DFT results

Calculations on Mg24ZnNi7O32 (Pm-3m) with r2SCAN+U yield a shear modulus of 129 GPa and a Young's modulus of 311 GPa. Calculations on rhombohedral Sc2AsS (No. 166) with DFT (r2SCAN) yield a formation energy of -1.9 eV/atom. With DFT (r2SCAN), we obtain for the (110) surface of Sc2Mn3Ir (C2/m) a work function of 3.1 eV. Calculations on the (130) surface of AgHgBr3 (Cmc21) with r2SCAN+D4 (remark: perhaps lowered by a distortion) yield a surface energy of 0.2 J/m2. With DFT (r2SCAN), we obtain for monoclinic Sc2Zr3Ge4 (No. 14) a formation energy of -0.9 eV/atom. With r2SCAN+rVV10, we obtain for monoclinic HgC2NH8Br3 (No. 11) a density of 3.78 g/cm³, an energy above competing phases of 30 meV/atom and a cohesive energy of 3.34 eV/atom. Calculations on the (230) surface plane of orthorhombic Ca2InAsN4 (No. 31) with DFT (r2SCAN) yield a surface energy of 1.0 J/m2. Calculations on hcp Tc with r2SCAN+rVV10 yield a volume of 14 Å³/atom. In the lab, it shows a volume of 14.30 Å³/atom (diffraction). Calculations on hexagonal AcAl3 (No. 194) with DFT (r2SCAN) yield a volume of 24 Å³/atom. Calculations on CaGa2P2 (P63/mmc) with hybrid DFT (HSE06) yield a theoretical band gap of 0.8 eV. With DFT (r2SCAN), we obtain for Sc4S3 (Cmmm) an elongation of the equilibrium shape of 1.08, a flatness of the equilibrium shape of 1.006, a share of the equilibrium shape on its main form of face of 68 %, a mean surface energy of the equilibrium shape of 0.74 J/m², a formation energy of a 5 nm particle of -1.679 eV per atom and a sphericity of the equilibrium shape of 0.81. Calculations on the Mg_i defect in anti-Ruddlesden–Popper Ca4Bi2O with the study of a defect (r2SCAN+rVV10, against HSE06's band edges) yield a defect's formation energy in mid-gap, under the growth that favours it of 1.33 eV and an interstitial's formation energy in mid-gap, from its element of 1.33 eV. Calculations on orthorhombic K2InBi (No. 57) with r2SCAN+rVV10 yield a magnetic moment of 0.0 μB/atom. Calculations on tetragonal ScRh4Cd3 (No. 139) with DFT (r2SCAN) yield a shear modulus of 56 GPa and a Young's modulus of 149 GPa. With r2SCAN+U, we obtain for triclinic Y7Mn8VTe8O48 (No. 2) a bulk modulus of 151 GPa. With DFT (r2SCAN), we obtain for normal spinel Mg2TiO4 (No. 227) a bulk modulus of 167 GPa. In experiments on it, the bulk modulus is 166 GPa (cubic inverse spinel, powder, 300 K, high-pressure XRD). With r2SCAN, against HSE06's band edges, we obtain for the K_Ra defect in orthorhombic Ra2SiS4 (No. 62) a defect's acceptor level, above the valence-band top of 0.73 eV, a peak of the defect's emission of 2.52 eV and a defect's classical barrier to capture of 1.74 eV. Calculations on orthorhombic AgGe2Te3 (No. 71) with r2SCAN+rVV10 yield a volume of 25 Å³/atom. With DFT (r2SCAN), we obtain for triclinic Bi12Ta3ReO28 (No. 1) a density of 9.32 g/cm³, an energy above competing phases of 30 meV/atom and a cohesive energy of 4.92 eV/atom. With hybrid DFT (HSE06), we obtain for rhombohedral TlYO3 (No. 161) a theoretical least direct gap of 2.39 eV, a theoretical band gap with spin-orbit coupling of 2.35 eV, a density of 7.85 g/cm³ and an energy above competing phases of 45 meV/atom. Calculations on the (11-23) surface plane of rhombohedral CdGa4Sb4S (No. 160) with r2SCAN+rVV10 yield a surface energy of 0.8 J/m2. Calculations on pyrite-type CdS2 with r2SCAN+rVV10 (remark: no self-trapped carrier was found) yield a hole self-trapping energy of 0.00 eV. Calculations on monoclinic Lu2MnTiO6 (No. 14) with hybrid DFT (HSE06) yield a theoretical least direct gap of 3.35 eV, a density of 7.99 g/cm³ and an energy above competing phases of 28 meV/atom. Calculations on Y3Zn2Al3 (Cmcm) with DFT (r2SCAN) yield a largest atomic moment of 0.14 μB, a magnetisation of 0.05 T and a size of the spin polarisation at Fermi level of 35 %.